Crystal, Symmetry, Case, Functional, Remark, Calculated band-gap energy [eV], observed
In2CH2, I-4m2, keeping the Y2CH2 lattice, PBE0, -, 2.10, -
cubic STO, Pm-3m, -1.2% axial strain in the [111] direction, PBE+U, -, 1.99, unstrained SrTiO3 (Pm-3m): band gap = 3.2 eV (bulk)
CsCl-type rubidium iodide, -, -, GW (G0W0@PBE), -, 5.57, "RbI (rocksalt, Fm-3m): band gap = 6.1 eV"
GaAl2N3, P-3m1, -, PBE, -, 2.10, "GaAl2N3 (alloy, P63mc): band gap = 4.87 eV (film, optical transmittance and reflectance)"
Li8GeO6, P6_3cm, +4.5% axial strain in the [1-100] direction, HSE06, -, 5.60, -
PbO, -, "sheet, +3% uniaxial strain in its plane, at right angles to a shortest lattice vector", PBE, -, 2.46, -
Ta2GeO2, -, sheet, PBE, -, 0.00, -
SrC2N2S2, C2/c, -0.8% axial strain in the [010] direction, HSEsol, -, 4.84, -
ZrSe2 (zirconium diselenide), P4_2/nmc, -, HSE06, -, 1.18, "ZrSe2 (1T, P-3m1): band gap = 1.1 eV"
h-BN, P63/mmc, -0.8% uniaxial strain along [1-100], GW (G0W0@PBE), -, 5.11, "unstrained BN (hexagonal, P63/mmc): band gap = 6.4 eV (approximate)"
CsCu2Br3, Cmcm, -, HSE06, -, 3.15, "optical gap = 3.89 eV (powder, photoluminescence excitation peak at room temperature)"
MgSiAs2O8, Amm2, keeping the MgSiP2O8 lattice, HSE06@PBE, -, 4.56, -
Al4PAs2Sb, P3m1, -, r²SCAN, -, 0.95, -
delta-GaSe, P63mc, -, r²SCAN+D4, -, 1.26, "GaSe (P63mc): band gap = 3.5 eV (film, 1 layer, 77 K, scanning tunnelling spectroscopy)"
YbZnS2, R-3m, P = 8 GPa, LAK, 4f levels left out, 3.25, -
SiGe, Pmma, at 1.5 GPa, GW (G0W0@PBEsol), -, 0.80, "Si0.5Ge0.5 (alloy, amorphous): optical gap = 1.45 eV (film, hydrogenated a-Si,Ge:H, about 50 at.% Ge, glow discharge, Tauc plot)"
Ta3PtSi4, Pm, -, vdW-DF, -, 0.00, -
NiClI, R3m, -, B3LYP, -, 2.08, -
CsLuHf2O6, Pmm2, -, PBEsol, -, 3.97, -
6H-silicon carbide, P6_3mc, input structure in space group P63mc, HSE06@PBE, -, 2.93, "band gap = 3.0 eV (6H, indirect)"
Ga3P2As, P3m1, -0.8% (0001) biaxial strain, PBEsol, -, 1.19, -
ordered Cd0.4Zn0.6S0.6Se0.4, R3m, +1.5% axial strain in the [0001] direction, PBEsol, -, 1.08, -
Sb2CO5, Imm2, -, PBE+D3(BJ), -, 1.08, -
cubic perovskite cesium cadmium bromide, Pm-3m, -, HSE06, -, 1.91, CsCdBr3 (P63/mmc): optical gap = 4.1 eV (experimental value quoted from earlier work)